Within AM05, CaCdF4 (calcium cadmium fluoride) (P4/mmm) is found to have a calculated band gap of 4.26 eV.
ordered Nb0.25Ta0.75 (Immm) (external pressure of 8 GPa) was studied in HSE06 hybrid DFT, where its lowest optical phonon at the zone centre (negative if imaginary) equals 103.5 cm⁻¹.
Within GGA-PBEsol, Sr3PbO4 (strontium lead oxide) (Amm2) is found to have a volume of 17.0 Å³/atom.
As4 Ge1 S1 Te6 (P-3m1) was studied in rVV10, where its elastic constant C13 equals 26.04 GPa, its elastic constant C33 equals 46.69 GPa, its elastic constant C44 equals 27.11 GPa, its Poisson's ratio (Hill average) equals 0.240, its longitudinal speed of sound in a polycrystal equals 3.585 km/s and its transverse speed of sound in a polycrystal equals 2.098 km/s.
Within HSE06 hybrid DFT, YNbO4 (yttrium orthoniobate) (I41/amd) is found to have a calculated band gap of 5.69 eV. In the lab, YNbO4 (C2/c) shows an optical gap of 4.3 eV (luminescence excitation spectrum).
Within GGA-PBEsol, CdP2 (cadmium diphosphide) (Pna21) is found to have a formation energy of -0.12 eV/atom.
Within GGA-PBEsol, Cu2ZnSnSe4 (copper zinc tin selenide) (I-42m) is found to have a volume of 22.7 Å³/atom. In the lab, it shows a volume of 22.93 Å³/atom (diffraction).
Within PET-MAD-S 1.6 (machine-learned potential), F1 I1 Rb1 (I4/mmm) is found to have a volume of 30.3 Å³/atom.
Within HSE06 hybrid DFT, the Ru-Cu compound RuCu (Pmma) is found to have a formation energy of 0.33 eV/atom.
MgCuSe2 (Cm) was studied in HSE06 hybrid DFT, where its density of states within about 0.2 eV of the Fermi level equals 0.369 states/eV per atom.
Within SevenNet-l3i5 (machine-learned potential), Ga2Al3P3As2 (R3m) (remark: without LO-TO splitting) is found to have a highest zone-center phonon of 405 cm-1.
Within GGA-PBEsol, the Ti-Ni-Ga compound TiNi4Ga (Cmmm) is found to have a density of states within about 0.2 eV of the Fermi level of 0.796 states/eV per atom, a shear modulus (Hill average) of 85.63 GPa, a Young's modulus (Hill average) of 223.3 GPa, a Drude plasma energy (mean over directions) of 4.304 eV, a resistivity times mean free path, ρλ (mean over directions) of 9.290 10⁻¹⁶ Ω m² and a Poisson's ratio (Hill average) of 0.304.
SrCaLa4In2N2 (I4/mmm) (+1.2% uniaxial strain along [110]) was studied in r²SCAN+SOC, where its density of states within about 0.2 eV of the Fermi level equals 0.396 states/eV per atom, its energy relative to the unstrained cell equals 1.186 meV/atom and its uniaxial stress, positive in tension equals 1.188 GPa.
Br8 Cd2 Ge1 Sn1 (P-1) was studied in DFT-LDA, where its electron effective mass equals 0.47 m_e.
Within r2SCAN meta-GGA, As1 Ca1 Ge1 Ru2 (I4mm) is found to have a calculated band gap of 0.00 eV.
Within r2SCAN meta-GGA, Ba3Zr2SnO9 (barium zirconium tin oxide) (P-3m1) is found to have an electron effective mass of 0.85 m_e.
Ti2W2CN3 (Pmm2) was studied in PET-OMAD-S (machine-learned potential), where its shear modulus (Hill average) equals 158.5 GPa, its Young's modulus (Hill average) equals 403.1 GPa, its Poisson's ratio (Hill average) equals 0.272, its longitudinal speed of sound in a polycrystal equals 6.843 km/s, its transverse speed of sound in a polycrystal equals 3.833 km/s and its elastic Debye temperature equals 590.4 K.
Cu2ScAlSe4 (I-42m) was studied in PET-OMat-S (machine-learned potential) (remark: without LO-TO splitting), where its highest zone-center phonon equals 336 cm-1.
Within GGA-PBEsol, RbNaS (P4/nmm) (+0.5% uniaxial strain along [001]) is found to have a lattice constant a of 4.642 Å, a lattice constant c of 7.579 Å, a density of 2.857 g/cm³, a mean distance to the nearest neighbour of 2.982 Å, a shortest distance from Rb to its first shell of neighbours of 3.328 Å and a longest distance from Rb to its first shell of neighbours of 3.537 Å. As measured, unstrained RbNaS (PbFCl type, P4/nmm) has a = 4.696, c = 7.559 Å.
C2 Si1 Ti1 (R3m) ((0001) plane strained biaxially by +2%, remaining dimensions unchanged) was studied in SCAN+rVV10, where its energy relative to the unstrained cell equals 13.02 meV/atom and its mean in-plane stress, positive in tension equals 8.659 GPa.
Within r2SCAN meta-GGA, the Ti-Zn-Pt compound Ti4ZnPt (Cmmm) is found to have a density of 7.851 g/cm³, a mean distance to the nearest neighbour of 2.731 Å, a mean distance from Pt to its 8 nearest neighbours of 2.732 Å and a mean distance from Zn to its 8 nearest neighbours of 2.732 Å.
Within r2SCAN meta-GGA, TiPdAl (P63/mmc) (+2% biaxial strain in the (0001) plane) is found to have a strain normal to the (0001) plane of -1.849 %.
Within HISS+SOC, the Ta-Nb-W compound Ta2NbW3 (Cmmm) is found to have a density of states within about 0.2 eV of the Fermi level of 0.652 states/eV per atom.
Zr4PdPt3Ge4 (zirconium palladium platinum germanide) (P-43m) was studied in PET-MAD-S 1.6 (machine-learned potential), where its lowest optical phonon at the zone centre (negative if imaginary) equals 92.81 cm⁻¹.